{"formula": "Y2Ge3O9", "sg": "#176", "xc": "DFT-r2SCAN", "atomic volume [Å3/atom]": 14.4}
{"formula": "Mg3CsPTe2", "sg": "#131", "xc": "DFT-r2SCAN", "atomic volume [Å3/atom]": 33.2}
{"formula": "hafnium zirconium carbide Hf2ZrC3", "sg": "#164", "xc": "DFT-r2SCAN", "atomic volume [Å3/atom]": 12.7}
{"formula": "ScHf5Pd16Si7", "sg": "I4mm", "xc": "DFT-r2SCAN", "atomic volume [Å3/atom]": 15.3}
{"formula": "Cu3PSe3S", "sg": "#8", "xc": "HSEsol", "atomic volume [Å3/atom]": 19.2}
{"formula": "nickel cobalt oxide Ni3Co2O6", "sg": "#12", "xc": "r2SCAN+U", "atomic volume [Å3/atom]": 9.3}
{"formula": "MgNi3Ga2", "sg": "P-3m1", "xc": "DFT-r2SCAN", "atomic volume [Å3/atom]": 12.4}
{"formula": "barium platinum tungsten oxide Ba16PtW7O40", "sg": "#8", "xc": "DFT-HSE06", "atomic volume [Å3/atom]": 15.3}
{"formula": "lithium tantalum oxide Li3TaO4", "sg": "#62", "xc": "DFT-r2SCAN", "atomic volume [Å3/atom]": 11.6, "experiment": "Li3TaO4 (C2/c): volume = 9.43 Å³/atom (293 K, diffraction)"}
{"formula": "samarium manganese indium oxide Sm2MnInO6", "sg": "#14", "xc": "r2SCAN+U", "atomic volume [Å3/atom]": 12.7}
{"formula": "Li17N6H", "sg": "#157", "xc": "DFT-HSE06", "atomic volume [Å3/atom]": 8.5}
{"formula": "MgWSiN4", "sg": "I-4", "xc": "DFT-r2SCAN", "atomic volume [Å3/atom]": 13.4}
{"formula": "titanium aluminum oxide Ti4AlO2", "sg": "#194", "xc": "DFT-r2SCAN", "atomic volume [Å3/atom]": 12.5}
{"formula": "Sc2CI", "sg": "#194", "xc": "r2SCAN+rVV10", "atomic volume [Å3/atom]": 18.6}
{"formula": "intermetallic Nb6AlPb", "sg": "#129", "xc": "DFT-r2SCAN", "atomic volume [Å3/atom]": 19.2}
{"formula": "HgGa2SnP4", "sg": "I-4", "xc": "r2SCAN+rVV10", "atomic volume [Å3/atom]": 22.4}